Task: estimate the PBEsol result for Hg2SSe (P3m1, #156) (+2.4% equibiaxial strain in (0001)).
Answer: ΔE vs. the undeformed cell 8.379 meV/atom and ⟨σ∥⟩ (tension positive) 2.064 GPa

Q: What does PET-OMat-S (machine-learned potential) give for NiCuAl5 (R3m)?
A: The bulk modulus K is 99 GPa.

Experimentally, In3AlP4 (alloy, P63mc) has a band gap of 2.05 eV (nanostructure, 300 K, cathodoluminescence).
Task: estimate the HSE06@PBE result for In3AlP4 (Cm, #8) ([001] axis strained uniaxially by -1.6%).
Answer: calculated bandgap energy 1.81 eV

Q: What does GFN1-xTB (tight binding) give for Ga4P2AsSb (I-4, #82) (+0.8% equibiaxial strain in (110))?
A: The ΔE vs. the undeformed cell is 1.176 meV/atom and the ⟨σ∥⟩ (tension positive) is 0.965 GPa.

Q: What does r2SCAN give for BaWO4 (barium tungstate) (I41/a, #88) (in the SrWO4 lattice)?
A: The mean nearest-neighbour distance is 1.921 Å and the Ba-site bond length averaged over the 8 nearest neighbours is 2.618 Å.

Q: What does PW91 give for BaGeF6 (barium hexafluorogermanate) (R-3m, #166) (+2.4% biaxial (0001) strain at constant perpendicular cell length)?
A: The calculated bandgap energy is 5.48 eV.

Q: What does PBE give for PtNi3Al4 (Pm, #6)?
A: The mean density of states in a window of roughly ±0.2 eV centred on EF is 0.359 states/eV per atom.

Task: estimate the LDA result for a nanosheet of Sb2Se2Te.
Answer: me* 0.10 m₀

Task: estimate the PBE result for Sr2TiNbO6 (P4/mmm).
Answer: atomic volume 12.8 A^3/atom

Q: What does PBE give for t-lanthanum niobate ([110]–[001] shear strain: +1.5%)?
A: The mean nearest-neighbour distance is 1.980 Å, the smallest first-neighbour distance of niobium is 1.874 Å and the longest Nb bond length in the first coordination shell is 1.876 Å.

Task: estimate the LDA result for TiCoSi4 (Amm2, #38).
Answer: mean density of states in a window of roughly ±0.2 eV centred on EF 0.544 states/eV per atom

Q: What does PBE give for In2PAs (P-4m2) (+1% uniaxial strain along [100])?
A: The atomic volume is 27.9 A^3/atom.

Task: estimate the PBE+D3(BJ) result for InGa3Se3S (P3m1, #156) (uniaxial strain ∥ [1-100]: +4.5%, transverse dimensions constant) (remark: without LO-TO splitting).
Answer: highest Γ-point phonon frequency 291 1/cm

Task: estimate the PBE result for L10 titanium aluminide (+2.4% equibiaxial strain in (100)).
Answer: mean density of states in a window of roughly ±0.2 eV centred on EF 0.930 states/eV per atom, Fermi-surface average of vF 3.635 10⁵ m/s, ΔE vs. the undeformed cell 11.26 meV/atom and ⟨σ∥⟩ (tension positive) 4.901 GPa

Task: estimate the r²SCAN+D3(BJ) result for SrHg2SnO5 (P3m1, #156).
Answer: atomic volume 13.7 A^3/atom

When unstrained ZnGeAs2 (I-42d) is measured, the volume is 22.40 Å³/atom (diffraction).
Q: What does PBE give for chalcopyrite zinc germanium arsenide ([001] axis strained uniaxially by +1%)?
A: The atomic volume is 23.6 A^3/atom.